{"compound": "Li2IrO3", "space_group": "C2/c", "method": "r²SCAN", "shear modulus G [GPa]": 75, "tensile modulus [GPa]": 190}
{"compound": "La3Ga2CrO9", "space_group": "P212121", "method": "r²SCAN", "shear modulus G [GPa]": 91, "tensile modulus [GPa]": 234}
{"compound": "Nb3W5", "space_group": "No. 229", "method": "r²SCAN", "shear modulus G [GPa]": 103, "tensile modulus [GPa]": 273}
{"compound": "SrRuO3", "space_group": "Pnma", "method": "r²SCAN", "shear modulus G [GPa]": 78, "tensile modulus [GPa]": 205, "experiment": "shear modulus 60.1 GPa (sound velocities), Young's modulus 161 GPa (sound velocities)"}
{"compound": "Pd11Ge2Te2", "space_group": "Fd-3m", "method": "r²SCAN+rVV10", "shear modulus G [GPa]": 40, "tensile modulus [GPa]": 111}
{"compound": "NiAuBi3", "space_group": "No. 186", "method": "r²SCAN+rVV10", "shear modulus G [GPa]": 15, "tensile modulus [GPa]": 42}
{"compound": "Be2AlCN", "space_group": "No. 185", "method": "r²SCAN", "shear modulus G [GPa]": 129, "tensile modulus [GPa]": 313}
{"compound": "HfTi3GeSi7", "space_group": "P-1", "method": "r²SCAN", "shear modulus G [GPa]": 115, "tensile modulus [GPa]": 272}
{"compound": "Sc2Ti6WN9", "space_group": "P1", "method": "r²SCAN", "shear modulus G [GPa]": 180, "tensile modulus [GPa]": 444}
{"compound": "CuMgTiNbO6", "space_group": "No. 148", "method": "r²SCAN+U", "shear modulus G [GPa]": 24, "tensile modulus [GPa]": 70}
{"compound": "Ti4PbC3", "space_group": "No. 194", "method": "r²SCAN", "shear modulus G [GPa]": 122, "tensile modulus [GPa]": 296}
{"compound": "LaHgBi2", "space_group": "No. 123", "method": "r²SCAN+rVV10", "shear modulus G [GPa]": 21, "tensile modulus [GPa]": 57}
{"compound": "Ag15Hg(AsO4)(SO4)3Te4", "space_group": "No. 146", "method": "r²SCAN", "shear modulus G [GPa]": 17, "tensile modulus [GPa]": 45}
{"compound": "Zr6CN", "space_group": "No. 163", "method": "r²SCAN", "shear modulus G [GPa]": 59, "tensile modulus [GPa]": 153}
{"compound": "CsDyZnSe3", "space_group": "No. 63", "method": "r²SCAN+rVV10", "shear modulus G [GPa]": 20, "tensile modulus [GPa]": 48}
{"compound": "CuBe2GaSe4", "space_group": "No. 82", "method": "r²SCAN", "shear modulus G [GPa]": 43, "tensile modulus [GPa]": 109}